Computed values

We ran DFT-r2SCAN on HfZrTi2Pd4Cu4Ga4 (I-42m) and found that its density ρ is 9.238 g/cm³, its nearest-neighbor distance averaged over all atoms is 2.650 angstrom, its cell parameter a is 6.103 angstrom, its length of lattice vector c is 12.78 angstrom and its mean first-shell distance ⟨R⟩ for the Ga site is 2.799 angstrom.
When TaTi₃C₄ (Pm3̄m) is calculated with DFT-r2SCAN, the density ρ is 7.407 g/cm³, the nearest-neighbor distance averaged over all atoms is 2.186 angstrom, the cell parameter a is 4.371 angstrom and the average distance from the Ti site to its 6 nearest neighbors is 2.186 angstrom.
We ran DFT-r2SCAN on VTiCN (R3m) and found that its density ρ is 5.579 g/cm³, its nearest-neighbor distance averaged over all atoms is 2.085 angstrom, its cell parameter a is 2.967 angstrom, its length of lattice vector c is 14.62 angstrom and its average distance from the Ti site to its 6 nearest neighbors is 2.119 angstrom.
When MnIn (P4/mmm) is calculated with DFT-r2SCAN, the density ρ is 7.628 g/cm³, the nearest-neighbor distance averaged over all atoms is 2.943 angstrom, the cell parameter a is 3.022 angstrom, the length of lattice vector c is 4.046 angstrom and the average distance from the In site to its 12 nearest neighbors is 2.969 angstrom.
When Cr₅AlSi₄ (P4/mmm) is calculated with DFT-r2SCAN, the density ρ is 5.354 g/cm³, the nearest-neighbor distance averaged over all atoms is 2.503 angstrom, the cell parameter a is 2.957 angstrom, the length of lattice vector c is 14.17 angstrom and the mean first-shell distance ⟨R⟩ for the Cr site is 2.660 angstrom.
We ran DFT-HSE06 on Cs₃H₂F (P3̄m1) and found that its density ρ is 3.768 g/cm³, its nearest-neighbor distance averaged over all atoms is 3.119 angstrom, its cell parameter a is 4.428 angstrom, its length of lattice vector c is 10.89 angstrom and its closest interatomic contact involving cesium is 3.069 angstrom.
When LiAuZn₂Ge (I4mm) is calculated with DFT-PBEsol, the density ρ is 7.972 g/cm³, the nearest-neighbor distance averaged over all atoms is 2.581 angstrom, the cell parameter a is 3.740 angstrom, the length of lattice vector c is 12.13 angstrom and the average distance from the Li site to its 16 nearest neighbors is 3.243 angstrom.
When Ta₂NbSiC₄ (P3m1) is calculated with DFT-r2SCAN, the density ρ is 8.392 g/cm³, the nearest-neighbor distance averaged over all atoms is 2.009 angstrom, the cell parameter a is 3.304 angstrom, the length of lattice vector c is 11.11 angstrom and the average distance from the Nb site to its 4 nearest neighbors is 2.084 angstrom.
We ran DFT-PBEsol on ordered Mg₀.₅Cd₀.₅Se (P6̄m2) and found that its density ρ is 4.737 g/cm³, its nearest-neighbor distance averaged over all atoms is 2.628 angstrom, its cell parameter a is 4.552 angstrom, its length of lattice vector c is 5.756 angstrom and its average distance from the Cd site to its 5 nearest neighbors is 2.728 angstrom.
We ran DFT-r2SCAN on CoNiAu₂Sn₈ (Cmmm) and found that its density ρ is 9.018 g/cm³ and its nearest-neighbor distance averaged over all atoms is 2.739 angstrom.
When K₂NaFeBr₆ (Fm3̄m) is calculated with DFT-PBEsol (remark: not the ground state), the density ρ is 3.484 g/cm³, the nearest-neighbor distance averaged over all atoms is 2.798 angstrom, the cell parameter a is 10.67 angstrom and the average distance from the K site to its 12 nearest neighbors is 3.774 angstrom.
We ran DFT-r2SCAN on AgInTe₂ (silver indium ditelluride) (Amm2) and found that its density ρ is 5.788 g/cm³, its nearest-neighbor distance averaged over all atoms is 2.777 angstrom, its cell parameter a is 9.219 angstrom, its lattice constant b is 9.174 angstrom and its length of lattice vector c is 12.97 angstrom. As measured, AgInTe2 (chalcopyrite, I-42d) has a density of 6.12 g/cm³ (X-ray).
We ran DFT-r2SCAN on Mg₂GePbP₄ (I4̄) and found that its density ρ is 3.891 g/cm³, its nearest-neighbor distance averaged over all atoms is 2.421 angstrom, its cell parameter a is 5.846 angstrom, its length of lattice vector c is 11.30 angstrom and its average distance from the Mg site to its 4 nearest neighbors is 2.543 angstrom.
We ran DFT-r2SCAN on RhNi₃Cu₃Al (R3m) and found that its density ρ is 8.860 g/cm³, its nearest-neighbor distance averaged over all atoms is 2.434 angstrom, its cell parameter a is 4.041 angstrom, its length of lattice vector c is 19.74 angstrom and its average distance from the Rh site to its 14 nearest neighbors is 2.640 angstrom.
When Ti₄W₅ (I4/mmm) is calculated with DFT-r2SCAN, the density ρ is 12.71 g/cm³, the nearest-neighbor distance averaged over all atoms is 2.714 angstrom, the cell parameter a is 9.581 angstrom, the length of lattice vector c is 3.163 angstrom and the average distance from the Ti site to its 14 nearest neighbors is 2.960 angstrom.
We ran DFT-PBEsol on Li₂NiIn (F4̄3m) and found that its density ρ is 5.430 g/cm³, its nearest-neighbor distance averaged over all atoms is 2.650 angstrom, its cell parameter a is 6.120 angstrom and its average distance from the Ni site to its 8 nearest neighbors is 2.650 angstrom.
When MgNi2TaO6 (R3) is calculated with DFT-r2SCAN, the density ρ is 6.842 g/cm³, the nearest-neighbor distance averaged over all atoms is 1.966 angstrom, the cell parameter a is 5.043 angstrom, the length of lattice vector c is 13.84 angstrom and the average distance from the Ni site to its 6 nearest neighbors is 2.014 angstrom.
We ran DFT-r2SCAN on wurtzite indium monoantimonide and found that its density ρ is 5.574 g/cm³, its nearest-neighbor distance averaged over all atoms is 2.837 angstrom, its cell parameter a is 4.624 angstrom, its length of lattice vector c is 7.612 angstrom and its average distance from the In site to its 4 nearest neighbors is 2.839 angstrom. Measurements on InSb (F-43m) find a density of 5.77 g/cm³ (300 K). Measurements on InSb (P63mc) find a = 4.571, c = 7.522 Å (nanostructure, X-ray diffraction).
When Mg₂Y₂Pt₃ (R3̄m) is calculated with DFT-r2SCAN, the density ρ is 9.314 g/cm³, the nearest-neighbor distance averaged over all atoms is 2.711 angstrom, the cell parameter a is 4.813 angstrom, the length of lattice vector c is 21.64 angstrom and the average distance from the Y site to its 13 nearest neighbors is 3.151 angstrom.
When Bi₂SeO₆ (Cmce) is calculated with DFT-r2SCAN, the density ρ is 8.774 g/cm³, the nearest-neighbor distance averaged over all atoms is 2.019 angstrom, the cell parameter a is 5.289 angstrom, the lattice constant b is 16.00 angstrom, the length of lattice vector c is 5.303 angstrom and the average distance from the Se site to its 6 nearest neighbors is 1.863 angstrom.
We ran DFT-PBEsol on FeAuBi₄ (P2/m) and found that its density ρ is 11.89 g/cm³, its nearest-neighbor distance averaged over all atoms is 2.673 angstrom, its cell parameter a is 6.051 angstrom, its lattice constant b is 3.622 angstrom, its length of lattice vector c is 6.939 angstrom and its β angle of the conventional unit cell is 90.32 degrees.
We ran DFT-r2SCAN on Mo4Pt5Pd (P4/mmm) and found that its density ρ is 16.07 g/cm³, its nearest-neighbor distance averaged over all atoms is 2.723 angstrom, its cell parameter a is 2.730 angstrom, its length of lattice vector c is 20.32 angstrom and its average distance from the Mo site to its 12 nearest neighbors is 2.771 angstrom.
When CrGeF₄ (C2/c) is calculated with DFT-PBEsol (remark: not the ground state), the density ρ is 4.000 g/cm³, the nearest-neighbor distance averaged over all atoms is 1.983 angstrom, the cell parameter a is 7.295 angstrom, the lattice constant b is 11.14 angstrom, the length of lattice vector c is 5.342 angstrom and the β angle of the conventional unit cell is 129.9 degrees.
When LiAuH₂S₂ (Pm) is calculated with DFT-r2SCAN, the density ρ is 4.561 g/cm³, the nearest-neighbor distance averaged over all atoms is 1.704 angstrom, the cell parameter a is 4.784 angstrom, the lattice constant b is 4.218 angstrom, the length of lattice vector c is 4.882 angstrom and the β angle of the conventional unit cell is 93.73 degrees.